How well do first-principles methods describe Y4NiCd (F-43m)?

Lattice constant a
- lab: 13.56 Å (Guinier powder X-ray diffraction)
- calculated, PBE: 13.54 Å